Calculated properties

HoInSe2 in R-3m was studied in HSE06 (remark: 4f levels left out), where its computed lowest direct bandgap equals 2.04 eV.

FeSb3(PO4)6 in R3 was studied in r2SCAN+U, where its avg. Bader vol. (Fe) equals 7.3 Å3, its avg. Bader vol. (Sb) equals 8.4 Å3, its avg. Bader vol. (P) equals 2.7 Å3 and its avg. Bader vol. (O) equals 15.8 Å3.

Within r2SCAN+rVV10, AgPbI3 in Cmc21 is found to have a mean atomic volume of 39.4 Å³/atom.

Within r2SCAN shifted to the HSE06 gap, Li3LaSe3 in R-3 is found to have a direct optical absorption onset E_onset at 1 μm⁻¹ of 3.70 eV, a computed E_onset − E_g of 0.27 eV, a direct optical absorption onset E_onset at 10 μm⁻¹ of 3.86 eV, an α_dir(589 nm) of 0.00 per μm and an ideal solar cell efficiency η (thickness L = 0.5 μm, direct absorption) of 0.6 %.

Within r2SCAN, TaV2Ga in P4/mmm is found to have a 450 nm reflectance of 46 %, a 550 nm reflectance of 59 %, a 633 nm reflectance of 56 % and a 650 nm reflectance of 55 %.

LiBF4 in P3121 was studied in r2SCAN, where its B_0 equals 11 GPa.

TaNi15Ge4 in P4/mmm was studied in r2SCAN, where its average Bader charge of Ta equals 1.37 e, its average Bader charge of Ni equals -0.14 e and its average Bader charge of Ge equals 0.20 e.

Within r2SCAN, RbPbClF2 in Cmcm is found to have an electron mass parallel to the a-axis of 0.89 m₀, an electron effective mass along the c axis of 1.3 m₀ and an electron m* (∥ b) of 1.8 m₀.

Within r2SCAN, Ir2Ga5 in C2/c is found to have a CIE L* of 76, a CIE 1976 a* coordinate of 2, a yellowness (b*) of 1 and a CIE 1976 a,b chroma of 2.

MnIn3O6 in R-3 was studied in r2SCAN+U, where its spontaneous magnetization equals 0.37 T.

Within r2SCAN, Zr4NiAg in P4/mcc is found to have a heat of formation of -0.14 eV per atom.

Within r2SCAN, 193Ir Mössbauer spectroscopy of Nb14RuIr in Cmmm is found to have an isomer shift (IS) at the Ir site relative to Ir metal of 1.49 mm/s.

When Na2In2GeSe6 (Cc) is measured, the band gap is 2.47 eV (monoclinic). Within r2SCAN+rVV10, Na2In2GeSe6 in Cc is found to have a computed lowest direct bandgap of 1.83 eV.

Experimentally, NaScGe2O6 (C2/c) has a volume of 12.38 Å³/atom (293 K, diffraction). Within r2SCAN, NaScGe2O6 pyroxene is found to have a mean atomic volume of 12.4 Å³/atom.

YbCoC2 in Amm2 was studied in r2SCAN, where its 450 nm reflectance equals 37 %, its 550 nm reflectance equals 38 %, its 633 nm reflectance equals 44 % and its 650 nm reflectance equals 45 %.

Tl2CuF4 in I4/mmm was studied in r2SCAN, where its heat of formation equals -1.90 eV per atom.